Sn3S2Se in No. 12 (C2/m configuration) was studied in PBEsol, where its volume equals 24.4 Å³ per atom.
Within MACE-MPA-0 (machine-learned potential), ordered Mg0.5Zn0.5O in No. 31 (-1% [010] uniaxial strain) is found to have a volume of 12.2 Å³ per atom.
As measured, Zr (P63/mmc) has a volume of 23.28 Å³/atom (diffraction). α-zirconium in No. 194 was studied in EAM (force field), where its volume equals 23.2 Å³ per atom.
YLuTa2O8 in No. 3 (+3% [100] uniaxial strain) was studied in MACE-MPA-0 (machine-learned potential), where its volume equals 12.6 Å³ per atom.
ordered Sn0.375Si0.125Ge0.5 in No. 156 was studied in PET-MAD-S 1.6 (machine-learned potential), where its volume equals 27.1 Å³ per atom.
When Cu (Fm-3m) is measured, the volume is 11.81 Å³/atom (diffraction). hcp copper in No. 194 was studied in GFN1-xTB (tight binding), where its volume equals 14.0 Å³ per atom.
RuPd in No. 123 was studied in PW91, where its volume equals 14.5 Å³ per atom.
When W (Im-3m) is measured, the volume is 15.85 Å³/atom (298 K, diffraction). Within rev-vdW-DF2, W in Im-3m is found to have a volume of 15.9 Å³ per atom.
Within SevenNet-l3i5 (machine-learned potential), TlAg2AsO4 in No. 121 is found to have a volume of 16.8 Å³ per atom.
InAuS3 in Cc (-0.75% biaxial strain in the (001) plane) was studied in PBEsol, where its volume equals 22.8 Å³ per atom.
Ce2HfO6 in P-3m1 was studied in MACE-MPA-0 (machine-learned potential), where its volume equals 12.7 Å³ per atom.
When SiC (R3m) at ambient pressure is measured, the volume is 10.35 Å³/atom (diffraction). SiC in P3m1 (at 2 GPa) was studied in GFN1-xTB (tight binding) (remark: doubtful: it relaxed to a cell whose proportions differ from the given one's by over 8%), where its volume equals 11.6 Å³ per atom.
AlBN2 in R3m (+1% biaxial strain in the (0001) plane) was studied in PET-MAD-S 1.6 (machine-learned potential), where its volume equals 8.3 Å³ per atom.
MnAu in Pm-3m was studied in r2SCAN (remark: not the ground state), where its volume equals 16.5 Å³ per atom.
Within PET-MAD-S 1.6 (machine-learned potential), ordered W0.5Mo0.5N in No. 156 (+2% biaxial strain parallel to (10-10)) is found to have a volume of 12.0 Å³ per atom.
In the lab, CaGaSnH (P3m1) shows a volume of 20.68 Å³/atom (diffraction). Within PBE, CaGaSnH in No. 156 is found to have a volume of 20.7 Å³ per atom.